DFT results

Calculations on Pb2ScBiO6 in P4/mmm with PBE yield a volume of 14.8 Å³/atom. Calculations on zinc-blende GaAs in F-43m (-3% biaxial strain in the (001) plane) with GFN1-xTB (tight binding) yield a volume of 23.3 Å³/atom. Experimentally, unstrained GaAs (F-43m) has a volume of 22.59 Å³/atom (diffraction).